* TlFe(PO$_{4}$)$_{2}$ in No. 12: r2SCAN+U V/N 12 Å³/atom
* Rb$_{2}$NbOCl$_{5}$ in No. 107: r2SCANh V/N 28 Å³/atom
* Ti6Si2B in P-62m: r²SCAN V/N 15 Å³/atom; vs observed: volume 14.86 Å³/atom (diffraction)
* MgAl2Se4 in P-3m1: HSEsol V/N 23 Å³/atom
* K$_{3}$Ru$_{4}$P$_{5}$ in No. 12: r2SCAN+rVV10 V/N 21 Å³/atom
* ThTi$_{2}$H$_{6}$ in No. 166: r²SCAN V/N 9 Å³/atom
* Ba$_{2}$TiTaO$_{6}$ in No. 225: r²SCAN V/N 13 Å³/atom
* Cs$_{4}$CuO$_{4}$ in No. 137: r²SCAN V/N 24 Å³/atom
* KSbAsCl7 in Ima2: r2SCAN+rVV10 V/N 30 Å³/atom
* KLaVO$_{4}$ in No. 11: r2SCAN+rVV10 V/N 17 Å³/atom
* Hf$_{2}$ZnGa in No. 139: GGA-PBE V/N 18 Å³/atom
* Cd3ZnTe2Se2 in P21: r²SCAN V/N 30 Å³/atom
* MnRu2Te in Fm-3m: GGA-PBE V/N 15 Å³/atom
* Ag$_{2}$Te in No. 19, spin-restricted: r2SCAN+rVV10 V/N 23 Å³/atom; vs observed: Ag2Te (P21/c): volume 22.56 Å³/atom (297 K, diffraction)
* Cr$_{2}$GeAs in No. 4: GGA-PBE V/N 14 Å³/atom
* CsNO$_{3}$ in No. 186: r2SCAN+rVV10 V/N 19 Å³/atom; vs observed: CsNO3 (P31): volume 17.70 Å³/atom (diffraction)
* Ca$_{3}$Cu$_{3}$ZnGa in No. 36: r²SCAN V/N 21 Å³/atom
* HgF$_{2}$ in No. 129: vdW-DF-cx V/N 14 Å³/atom; vs observed: HgF2 (Fm-3m): volume 14.17 Å³/atom (diffraction)
* Ba$_{2}$Cd(CN)$_{6}$ in No. 5: r²SCAN V/N 22 Å³/atom
* LaCoGe in I41md: r²SCAN V/N 22 Å³/atom; vs observed: LaCoGe (P4/nmm): volume 20.60 Å³/atom (diffraction)
* LiIr$_{2}$Sb in No. 225: r²SCAN V/N 15 Å³/atom
* SiO2 in C2221: r2SCAN0 V/N 15 Å³/atom; vs observed: volume 15.08 Å³/atom (diffraction)
* Mg$_{2}$Ni$_{3}$F$_{12}$ in No. 148: r2SCAN+U V/N 11 Å³/atom
* Ti$_{3}$Ta$_{3}$P$_{2}$ in No. 42: GGA-PBE V/N 16 Å³/atom
* CoZrN in No. 129: r²SCAN V/N 12 Å³/atom
* MoI$_{3}$ in No. 193: r2SCAN+U V/N 41 Å³/atom
* ScMnCu in No. 91: r²SCAN V/N 16 Å³/atom
* USiSe in No. 139: GGA-PBE V/N 21 Å³/atom
* SrCu$_{4}$Sb$_{3}$ in No. 123: r²SCAN V/N 21 Å³/atom
* Cu$_{3}$BeI$_{5}$ in No. 1: r2SCAN+rVV10 V/N 28 Å³/atom
* LaNi2B2 in I4/mmm: GGA-PBE V/N 14 Å³/atom
* RhRuBr$_{6}$ in No. 162: r2SCAN+rVV10 V/N 27 Å³/atom